Calculated properties

1. AlGaO3 in Cmc21: HSE06+D3(BJ) calculated energy band gap 5.14 eV; vs expt.: AlGaO3 (alloy, R-3c): band gap = 6.45 eV (film, XPS energy-loss onset)
2. tetragonal tantalum diarsenide in P4/nmm: HSE06 hybrid DFT calculated energy band gap 0.00 eV
3. cubic BaOsO3 in Pm-3m, at 8 gigapascals: HSE06 hybrid DFT calculated energy band gap 0.00 eV; vs expt.: BaOsO3 (Pm-3m) at ambient pressure: band gap = 0 eV (a metal, no gap)
4. MgCdZn2S4 in R3m: r2SCAN+D4 calculated energy band gap 2.30 eV
5. tetragonal Sr3ZnO4 in I-42m: DFT (PBEsol) calculated energy band gap 2.27 eV
6. rhombohedral ordered GaP0.25Sb0.75 in R3m, lattice fixed to that of Ga4PAs3: HSE06 hybrid DFT (remark: doubtful) calculated energy band gap 0.20 eV
7. orthorhombic HfPdSi in Pnma: SCAN calculated energy band gap 0.00 eV
8. orthorhombic ordered TaSi0.5Ge0.5 in Amm2: r2SCAN meta-GGA calculated energy band gap 0.00 eV
9. AgAsCO in P21/m: r2SCAN+D3(BJ) calculated energy band gap 1.47 eV
10. KZrSbO5 in C2/c, on the lattice of KZrPO5: HSE06 hybrid DFT calculated energy band gap 3.84 eV
11. Ruddlesden-Popper distrontium titanate, shear strain of +2.4% between the [110] and [001] directions: HSE06 hybrid DFT calculated energy band gap 3.50 eV; vs expt.: unstrained Sr2TiO4 (I4/mmm): band gap = 3.25 eV (powder, photoelectrochemical photocurrent spectrum)
12. hcp gold, relaxed from hcp: HSE06 hybrid DFT calculated energy band gap 0.00 eV; vs expt.: Au (Fm-3m): band gap = 0 eV (a metal, no gap)